Formula, Space group, System, Method, Remark, Result, measured
CaCoNiGe2, I-4m2, "neutral Ge interstitial, 25-atom cell", DFT-PBEsol, -, DOS within ~0.4 eV of E_F 0.619 states/eV per atom; spin polarisation near the Fermi level -0.21 %; M_tot per cell 1.62 Bohr magnetons; highest spin moment of any atom 0.355 Bohr magnetons, -
PtZr2Mg, P4mm, -, DFT-PBEsol, -, E_form -0.51 eV atom⁻¹, -
Sn4CuNiCa2, Amm2, "(0 1 0) face, d_slab = 8.7 Å", DFT-HSE06, -, DOS within ~0.2 eV of E_F 0.359 states/eV per atom, -
Al3PdZr2, P6_3/mmc, "(10-10) face, d_slab = 9.2 Å", HSEsol+SOC, -, electron work function 3.78 eV, -
Y2BaS3, P-3m1, "(10-10) face, d_slab = 10.3 Å", DFT-HSE06, -, DOS within ~0.2 eV of E_F 0.348 states/eV per atom, -
SrAg3Al2, P6/mmm, "Pd substituting for Ag, 1 in 18", DFT-HSE06, -, DOS within ~0.4 eV of E_F 0.380 states/eV per atom, -
Bi2Sr2O2Te3, C2/m, "(0 1 0) face, d_slab = 4.2 Å", HISS+SOC, -, CBM depth below vacuum 3.25 eV, -
Ni2Zr3HfGe2Si2, Cm, -, DFT-PBEsol, -, volume per atom 16.0 A^3/atom, -
Zn3Cu2Rh2, R-3m, "(0001) face, d_slab = 12.0 Å", DFT (LDA), -, DOS within ~0.2 eV of E_F 0.497 states/eV per atom, -
AgCl, R3m, "(11-20) face, d_slab = 4.2 Å", WC, -, CBM depth below vacuum 3.76 eV, AgCl (Fm-3m): electron affinity = 3 eV
filled β-Mn-type Pd2Mo3N, -, -, DFT-PBEsol, -, volume per atom 13.0 A^3/atom, volume = 13.20 Å³/atom (diffraction)
CsNiI3, P63/mmc, -, DFT-PBEsol, not the ground state, highest spin moment of any atom 1.232 Bohr magnetons, -
Zn2Rh2NbHf7, P4mm, middle impurity pair, HISS, -, DOS within ~0.4 eV of E_F 0.451 states/eV per atom, -
ZnSbI, Cmcm, "neutral Zn interstitial, 30-atom cell, from the pure elements", rVV10, -, E_f 1.09 eV, -
TaLi3O4, I-43m, "Zn(Li), 1/12 substitution", WC, -, M_tot per cell 1 Bohr magnetons; highest spin moment of any atom 0.166 Bohr magnetons, -
Mg12S10TeSe, C2, -, HLE17, -, calculated energy band gap 3.69 eV, -
In2S3, Imm2, "(100) surface, 11.8 Å film", DFT-r2SCAN, -, valence band maximum below the vacuum level 6.64 eV, -
Pd8MnV2, -, "thin (100)-oriented layer, thickness t ≈ 13 Å (ordered-cell indices), Ag substitution at the outermost Pd sites", DFT-PBEsol, doubtful, DOS within ~0.2 eV of E_F 1.052 states/eV per atom; spin polarisation near the Fermi level 21.55 %; highest spin moment of any atom 3.900 Bohr magnetons, -
IrTaSi, Pnma, "Ir(Si) (q = 0), 24-atom supercell, referenced to the pure elements", DFT-HSE06, doubtful: it includes the strain energy of another functional's geometry, E_f 2.50 eV, -
orthorhombic AgCNS, -, "Mo(Ag), 1/8 substitution", DFT-r2SCAN, -, M_tot per cell 3 Bohr magnetons; highest spin moment of any atom 1.607 Bohr magnetons, -
ScHfZr2, Pnma, "Ta substituting for Zr (site 2 of 2), 1 in 16", DFT-HSE06, -, DOS within ~0.4 eV of E_F 0.625 states/eV per atom, -
ZrGe, Cmcm, "neutral C interstitial, 24-atom cell, Zr-rich", DFT-r2SCAN, -, E_f 1.95 eV, -
LiSb3O4Cl2, Amm2, "(1 1 0) face, d_slab = 3.7 Å", r2SCAN+rVV10, -, calculated E_g (direct) 3.425 eV, -
ScBr3, -, "Te(Br) in a sheet, 1/24 substitution", DFT-r2SCAN, -, CBM depth below vacuum 5.52 eV, -